formula & space group & theory & bulk modulus [GPa] & lab value \\
\hline
B2 IrAl & - & SevenNet-l3i5 (machine-learned potential) & 237 & - \\
BaSnTi2O6 & Amm2 & WC & 94 & - \\
InSi2TaO8 & I-4m2 & SevenNet-0 (machine-learned potential) & 215 & - \\
rock-salt LaTe & Fm-3m & LDA & 67 & bulk modulus 55 GPa \\
SnZn3O4 & C2/m & SevenNet-l3i5 (machine-learned potential) & 81 & - \\
Hf2NbMoN4 & P-6m2 & PET-OMAD-S (machine-learned potential) & 275 & - \\
CaHg5 & P6/mmm & PBEsol & 44 & - \\
Al2NP & P3m1 & PET-MAD-S 1.6 (machine-learned potential) & 122 & - \\
In3Al3AsSb5 & Pm & PET-OMAD-S (machine-learned potential) & 47 & - \\
CdBe4S4Te & R3m & MACE-MPA-0 (machine-learned potential) & 67 & - \\
rock-salt MgS & - & PET-MAD-S 1.6+D3(BJ) (machine-learned potential) & 85 & bulk modulus 78.9 GPa \\
Cd2ZnSeTe2 & P3m1 & PBEsol & 46 & - \\